Calculated properties

Hg2Zn2S3Te (P3m1) was studied in PBEsol, where its heat of formation equals -0.4 eV/atom. Within HSE06+D3(BJ), BiSb3S4F4 (Pm) is found to have a heat of formation of -1.2 eV/atom. tetragonal ZrRuCoSi<sub>2</sub> (I-4m2) was studied in r2SCAN-L, where its heat of formation equals -0.7 eV/atom. Within r2SCAN+rVV10, rhombohedral BiSnSbTe<sub>4</sub> (R3m) is found to have a heat of formation of -0.2 eV/atom. Within r2SCAN, stannite-type Cu<sub>2</sub>HgSiTe<sub>4</sub> is found to have a heat of formation of -0.2 eV/atom. Within OFR2, orthorhombic YTaO<sub>4</sub> (Cmc2<sub>1</sub>) (remark: doubtful: it includes the strain energy of another functional's geometry) is found to have a heat of formation of -3.3 eV/atom. When YTaO4 (M' monoclinic, P2/c) is measured, the formation enthalpy is -2067 kJ/mol (powder, 298 K, oxide melt solution calorimetry with literature oxide enthalpies). tetragonal Mo<sub>2</sub>Ni (I4/mcm) was studied in rVV10, where its heat of formation equals 0.1 eV/atom. NaLi3Cl3Br (Pm-3m) was studied in MACE-MPA-0+D3(BJ) (machine-learned potential), where its heat of formation equals -2.0 eV/atom.